Formula & Symmetry & Method & MLIP-relaxed volume (no DFT relaxation) [Å^3/atom] & MLIP formation energy (MLIP-relaxed structure, no DFT relaxation) [eV/atom] & MLIP energy above competing phases (MLIP-relaxed structure, no DFT relaxation) [meV/atom] & observed \\
\hline
GaTi$_4$C$_3$O$_2$ & P$\bar{3}$m1, no. 164 & a learned potential, on a structure that the potential relaxed and DFT didn't & 11.17 & -1.436 & 123 & - \\
InPt$_3$Ge$_5$ & Imm2, no. 44 & a learned potential, on a structure that the potential relaxed and DFT didn't & 18.27 & -0.330 & 36 & - \\
Mg2Rh3Hg2 & I4/mmm & a learned potential, on a structure that the potential relaxed and DFT didn't & 15.97 & -0.255 & 53 & - \\
In16WN18 & P3 & a learned potential, on a structure that the potential relaxed and DFT didn't & 15.19 & 0.065 & 125 & - \\
WLuN$_3$ & Iba2, no. 45 & a learned potential, on a structure that the potential relaxed and DFT didn't & 12.78 & -0.972 & 43 & - \\
AlCdNaS$_3$ & Cc, no. 9 & a learned potential, on a structure that the potential relaxed and DFT didn't & 23.47 & -1.212 & 26 & - \\
Os$_3$TiSi$_2$ & P$\bar{3}$m1, no. 164 & a learned potential, on a structure that the potential relaxed and DFT didn't & 13.13 & -0.494 & 21 & - \\
ZnAgY$_3$As$_4$ & R3m, no. 160 & a learned potential, on a structure that the potential relaxed and DFT didn't & 22.25 & -1.192 & 40 & - \\
NbCu2Si2 & I4/mmm & a learned potential, on a structure that the potential relaxed and DFT didn't & 13.49 & -0.152 & 200 & - \\
lanthanum trialuminide & Cmcm, no. 63 & a learned potential, on a structure that the potential relaxed and DFT didn't & 22.18 & -0.477 & 13 & LaAl3 (P63/mmc): formation enthalpy -0.456 eV/atom (powder, direct calorimetry) \\
ZrYGe$_2$ & Amm2, no. 38 & a learned potential, on a structure that the potential relaxed and DFT didn't & 20.25 & -0.872 & 45 & - \\
Ti2TaWC4 & P63mc & a learned potential, on a structure that the potential relaxed and DFT didn't & 10.32 & -0.658 & 78 & - \\
K2LaF5 & Cmcm & a learned potential, on a structure that the potential relaxed and DFT didn't & 17.82 & -3.642 & 104 & - \\
Co$_2$Ce$_2$O$_7$ & Fd$\bar{3}$m, no. 227 & a learned potential, on a structure that the potential relaxed and DFT didn't & 11.14 & -2.454 & 230 & - \\
SnHfN$_2$ & R3m, no. 160 & a learned potential, on a structure that the potential relaxed and DFT didn't & 15.02 & -0.732 & 318 & - \\
MoNaAs & P6$_3$/m, no. 176 & a learned potential, on a structure that the potential relaxed and DFT didn't & 23.10 & -0.303 & 83 & - \\
ScNb28Sb4Se4 & P-42m & a learned potential, on a structure that the potential relaxed and DFT didn't & 19.53 & -0.271 & 151 & - \\
HfRhBi$_2$Ag$_{20}$F$_{32}$ & I$\bar{4}$2m, no. 121 & a learned potential, on a structure that the potential relaxed and DFT didn't & 14.32 & -1.482 & 63 & - \\
MgCaC$_3$ & P2$_1$3, no. 198 & a learned potential, on a structure that the potential relaxed and DFT didn't & 14.49 & -0.022 & 97 & - \\
Os$_4$WHf$_2$Mg & P4/mmm, no. 123 & a learned potential, on a structure that the potential relaxed and DFT didn't & 15.86 & -0.296 & 83 & - \\
Al$_3$YS$_6$ & P6$_3$mc, no. 186 & a learned potential, on a structure that the potential relaxed and DFT didn't & 33.88 & -1.543 & 69 & - \\
SnCo$_2$Lu & Fm$\bar{3}$m, no. 225 & a learned potential, on a structure that the potential relaxed and DFT didn't & 15.70 & -0.363 & 53 & - \\
Ni4Zn3Sn & Pmmn & a learned potential, on a structure that the potential relaxed and DFT didn't & 12.64 & -0.274 & 22 & - \\
Cu2HgSiTe4 & P21/m & a learned potential, on a structure that the potential relaxed and DFT didn't & 27.26 & -0.115 & 56 & - \\
Nb$_4$B$_2$N$_3$ & P$\bar{6}$m2, no. 187 & a learned potential, on a structure that the potential relaxed and DFT didn't & 10.10 & -1.059 & 80 & - \\
Sc$_{16}$GdBa$_{14}$KO$_{40}$ & Pm, no. 6 & a learned potential, on a structure that the potential relaxed and DFT didn't & 15.27 & -3.501 & 54 & - \\
ReB & P-6m2 & a learned potential, on a structure that the potential relaxed and DFT didn't & 10.49 & -0.279 & 40 & - \\
KIrGa6 & P4/mmm & a learned potential, on a structure that the potential relaxed and DFT didn't & 19.74 & -0.230 & 79 & - \\
Sn$_2$Pt$_{10}$CsTe$_4$ & P4/mmm, no. 123 & a learned potential, on a structure that the potential relaxed and DFT didn't & 23.24 & -0.369 & 87 & - \\
SrBa$_2$O$_2$Br$_2$ & Pbam, no. 55 & a learned potential, on a structure that the potential relaxed and DFT didn't & 27.19 & -2.664 & 195 & - \\
GdIrTe & P4/nmm & a learned potential, on a structure that the potential relaxed and DFT didn't & 23.68 & -0.726 & 437 & - \\
NbRuO$_4$ & I4$_1$md, no. 109 & a learned potential, on a structure that the potential relaxed and DFT didn't & 11.02 & -2.053 & 19 & - \\